First-principles data

compound  space group  system  observed  theory  result
W₄MnFeB₄  #83  -  -  DFT (r2SCAN)  E_f -0.4 eV/atom
Li₂OsVO₆  #34  -  -  r²SCAN+U  calculated band-gap energy 0.6 eV
Ta₄NiP  #97  -  -  DFT (r2SCAN)  E_f -0.6 eV/atom
BaSi₃P₂S₄  #4  -  -  r²SCAN+rVV10  calculated density 3.01 g/cm³; atomization energy per atom 4.53 eV/atom
PbThOSe₂  #129  -  -  r²SCAN+rVV10  E_f -2.2 eV/atom
Bi₂OClF₃  #2  -  -  r²SCAN+rVV10  E_f -2.1 eV/atom
RbSn₂F₅  #11  -  -  hybrid DFT (HSE06)  calculated band-gap energy 4.2 eV
Be₂AlB₂  #194  -  -  DFT (r2SCAN)  calculated density 2.45 g/cm³; E_compound − E_competing phases 78 meV atom⁻¹; atomization energy per atom 4.69 eV/atom; density of states at the Fermi level 0.13 per eV per atom
Mn₂SnSe₂S₂  #65  -  -  DFT (r2SCAN)  max. atomic moment 4.35 Bohr magnetons; magnetic polarization J 0.00 T; E(lowest non-FM order) − E(FM) -79 meV per magnetic atom
YPaPt₂  #26  -  -  DFT (r2SCAN)  magnetization M 0.0 μB per atom
LuAuGe  F-43m  compare: structure  LuAuGe (P63mc): volume = 19.68 Å³/atom (diffraction)  RPBE  RPBE equilibrium volume 23.06 Å3/atom; energy of formation E_f at the RPBE level -0.676 eV/atom
AcGeO₂N  #4  -  -  DFT (r2SCAN)  calculated density 7.15 g/cm³; E_compound − E_competing phases 70 meV atom⁻¹; atomization energy per atom 5.69 eV/atom
NaNiCl₄  #43  -  -  DFT (r2SCAN)  magnetization M 0.2 μB per atom
Ta3WC2As2  P3m1  -  -  DFT (r2SCAN)  calculated density 13.32 g/cm³; E_compound − E_competing phases 102 meV atom⁻¹; atomization energy per atom 7.04 eV/atom; density of states at the Fermi level 0.41 per eV per atom
WMoO₆  #14  -  -  r²SCAN+U  calculated minimum direct band gap 2.10 eV
LaTiOsO₆  #84  -  -  hybrid DFT (HSE06)  E_g^HSE06 1.22 eV
barium zinc oxysulfide  #63  -  band gap = 3.9 eV (powder, diffuse reflectance)  r²SCAN+rVV10  calculated band-gap energy 2.6 eV
RbMn₂AlO₆  #8  -  -  r²SCAN+rVV10  shear modulus μ 39 GPa; elastic modulus 99 GPa
Mg₄P₂Te  #166  -  -  r²SCAN+rVV10  calculated band-gap energy 0.9 eV
CsCrF₄  #15  -  -  r²SCAN+U  max. atomic moment 2.34 Bohr magnetons; magnetic polarization J 0.30 T; E(lowest non-FM order) − E(FM) 0.0 meV per magnetic atom
K₂LiAs  #63  -  -  hybrid DFT (HSE06)  calculated band-gap energy 1.3 eV
Li₂FeO₃  #12  -  -  r²SCAN+U  max. atomic moment 1.82 Bohr magnetons; magnetic polarization J 0.48 T
Cs₂ThI₃Cl₃  #143  -  -  DFT (r2SCAN)  magnetization M 0.0 μB per atom
Li6VCl8  Fm-3m  -  volume = 18.18 Å³/atom (diffraction)  DFT (r2SCAN)  V/N 18 Å3/atom